With r2SCAN, we obtain for TiMoN2 [P63/mmc] (at 12 GPa) an atomic volume of 9.5 Å³/atom.
Calculations on AgAl₈CuNi₂Pt₄ [Imm2, no. 44] with PBE yield an atomic volume of 14.1 Å³/atom.
With MACE-MPA-0+D3(BJ) (machine-learned potential), we obtain for wurtzite-stannite CdGeLi₂S₄ an atomic volume of 20.8 Å³/atom. In the lab, CdGeLi2S4 (Pmn21) shows a volume of 21.10 Å³/atom (296 K, diffraction).
With PBE, we obtain for ordered Ge₀.₅Si₀.₅O₂ [Cmmm, no. 65] (+1% strain applied along the [010] axis) an atomic volume of 8.9 Å³/atom.
With r2SCAN, we obtain for luzonite Ga3AlAs4 [P-43m] (+2.4% biaxial strain in the (001) plane) an atomic volume of 23.5 Å³/atom.
Calculations on TiNbO4 [Cmmm] (+3% uniaxial strain along [001]) with PBE yield an atomic volume of 11.5 Å³/atom.
Calculations on alpha-Sn with PBEsol yield an atomic volume of 35.1 Å³/atom. As measured, Sn (Fd-3m) has a volume of 34.19 Å³/atom (diffraction).
With PBE, we obtain for infinite-layer CaCuO₂ an atomic volume of 12.3 Å³/atom.
Calculations on K5NaSe3 [P-62m] with PBEsol yield an atomic volume of 35.6 Å³/atom.
With PET-OMAD-S (machine-learned potential), we obtain for Mo₂O₁₂STe [I4mm, no. 107] an atomic volume of 14.9 Å³/atom.
With PBEsol, we obtain for Cd₂Te₃Zn [I4̄m2, no. 119] (under 2 GPa) an atomic volume of 30.8 Å³/atom.
With LDA, we obtain for NbP [I41md] (-2.4% biaxial strain in the (100) plane) an atomic volume of 15.0 Å³/atom.
Calculations on zincblende GaSb with LDA yield an atomic volume of 27.6 Å³/atom.
With GFN1-xTB (tight binding), we obtain for NbS₄W [P6̄m2, no. 187] (biaxial ε∥ = +4.5%, (0001) plane) an atomic volume of 18.1 Å³/atom.
Calculations on ordered ZnS₀.₄Se₀.₂Te₀.₄ [F222, no. 22] with Stillinger-Weber (force field) yield an atomic volume of 24.0 Å³/atom.
With PBEsol+D3(BJ), we obtain for ordered CdSe₀.₂₅Te₀.₇₅ [Pmm2, no. 25] an atomic volume of 31.6 Å³/atom.
Calculations on ordered Sc₀.₄In₀.₂Al₀.₄N [R3̄m, no. 166] (biaxial ε∥ = -1.2%, (112̄0) plane) with PET-MAD-S 1.6 (machine-learned potential) yield an atomic volume of 10.1 Å³/atom.
Calculations on GeHf₃O₈ [P4̄3m, no. 215] (biaxial ε∥ = -1%, (111) plane) with SevenNet-l3i5 (machine-learned potential) yield an atomic volume of 10.8 Å³/atom.
Calculations on R8 Si with PBEsol yield an atomic volume of 17.8 Å³/atom. Experimentally, Si (Fd-3m) has a volume of 20.02 Å³/atom (diffraction).
With PET-OMat-S (machine-learned potential), we obtain for N₆Nb₃Ti₂V [Cm, no. 8] (biaxial ε∥ = -3%, (001) plane) an atomic volume of 9.9 Å³/atom.
With PBE, we obtain for O₉Pb₃SnTi₂ [Pm, no. 6] (-0.8% strain applied along the [010] axis) an atomic volume of 14.6 Å³/atom.
Calculations on cubic NTa with PBEsol yield an atomic volume of 10.5 Å³/atom. Measurements on NTa (P6/mmm) find a volume of 11.31 Å³/atom (diffraction).
With PBEsol, we obtain for hexagonal-diamond Ge [P63/mmc] an atomic volume of 22.8 Å³/atom. Measurements on Ge (Fd-3m) find a volume of 22.63 Å³/atom (diffraction).
With AM05, we obtain for CdO [F-43m] an atomic volume of 16.4 Å³/atom. When CdO (Fm-3m) is measured, the volume is 12.95 Å³/atom (diffraction).
Calculations on AlCV₂ MAX phase (under 3 GPa) with LDA yield an atomic volume of 11.3 Å³/atom.
With PBEsol, we obtain for ordered Sc₀.₅In₀.₅N [P4/mmm, no. 123] (under 4.5 GPa) an atomic volume of 11.6 Å³/atom.
Calculations on LiPd2Pb [Fm-3m] with r2SCAN yield an atomic volume of 16.6 Å³/atom. Experimentally, it has a volume of 16.26 Å³/atom (diffraction).
Calculations on Ti2MoCN2 [P-3m1] (+0.8% uniaxial strain along [1-100]) with MACE-MPA-0 (machine-learned potential) yield an atomic volume of 10.0 Å³/atom.
With SevenNet-0 (machine-learned potential), we obtain for Mg2Zn3O5 [Imm2] an atomic volume of 12.4 Å³/atom.
Calculations on HfZr2TiO8 [Cm] (-1.2% uniaxial strain along [100]) with r2SCAN yield an atomic volume of 13.5 Å³/atom.
Calculations on BiGe₂Nb₂Sb [P4mm, no. 99] (biaxial ε∥ = +1.6%, (100) plane) with PBEsol yield an atomic volume of 19.7 Å³/atom.
With RPBE, we obtain for ordered In₀.₅Ga₀.₅P₀.₇₅As₀.₂₅ [R3m, no. 160] (biaxial ε∥ = +3%, (0001) plane) an atomic volume of 26.7 Å³/atom.